r2SCAN+U+rVV10 gives rhombohedral NiCrF₆ (space group R-3) a calculated smallest direct gap of 1.11 eV.

DFT-HSE06 gives rhombohedral Ra₂BaTeO₆ (space group R-3) a calculated smallest direct gap of 5.13 eV.

DFT-HSE06 predicts that tetragonal LiCu₂PS₄ (space group I-42m) has a calculated smallest direct gap of 2.97 eV, a crystallographic density Dx of 3.35 g/cc and a decomposition energy ΔEd (compound minus competing phases) of -10 meV/atom.

DFT-HSE06 gives monoclinic Bi₂O₂(TeO₃) (space group P2₁) a calculated smallest direct gap of 2.81 eV. Experimentally, Bi2O2(TeO3) (Aem2) has a band gap of 3.21 eV.

DFT-HSE06 gives Pb2TeSe (space group R-3m) a calculated smallest direct gap of 0.95 eV. When PbSe0.5Te0.5 (alloy, Fm-3m) is measured, the band gap is 0.3 eV (300 K, optical gap).

r2SCAN+U gives monoclinic NaScV₃O₅ (space group P2/m) a calculated smallest direct gap of 1.76 eV.

r2SCANh gives pyrochlore Lu₂Sn₂O₇ a calculated smallest direct gap of 4.38 eV, a calculated Eg (with SOC) of 4.36 eV, a crystallographic density Dx of 8.56 g/cc and a decomposition energy ΔEd (compound minus competing phases) of -22 meV/atom.

DFT-HSE06 gives hexagonal CsNiF₃ (space group P6₃/mmc) a calculated smallest direct gap of 6.19 eV.

PBE0 gives CaBeH4 (space group I41/a) a calculated smallest direct gap of 5.38 eV and a crystallographic density Dx of 1.57 g/cc.

r2SCAN+U gives Co2GeO4 (space group Fd-3m) a calculated smallest direct gap of 2.32 eV. In experiments on it, the band gap is 3.16 eV (diffuse reflectance).

DFT-HSE06 gives trigonal CsRbGeF₆ (space group P3m1) a calculated smallest direct gap of 8.44 eV and a decomposition energy ΔEd (compound minus competing phases) of 16 meV/atom.

DFT-HSE06 gives orthorhombic ThOF₂ (space group Pnma) a calculated smallest direct gap of 6.93 eV.

DFT-HSE06 gives tetragonal Rb₃CuC₄ (space group I4/mmm) a calculated smallest direct gap of 3.59 eV, a crystallographic density Dx of 2.55 g/cc and a decomposition energy ΔEd (compound minus competing phases) of 345 meV/atom.

DFT-r2SCAN gives CuAu(SeO3)2 (space group P21/c) a calculated smallest direct gap of 0.88 eV.

DFT-PBE gives Li5ReO6 (space group C2/m) a calculated smallest direct gap of 2.38 eV.

DFT-HSE06 gives CaNb2O6 (space group Pbcn) a calculated smallest direct gap of 5.54 eV, a crystallographic density Dx of 4.71 g/cc and a decomposition energy ΔEd (compound minus competing phases) of -34 meV/atom. In the lab, CaNb2O6 (Pbcn) shows a density of 4.7 g/cm³ (orthorhombic, single crystal, directly measured, not X-ray, direct density measurement).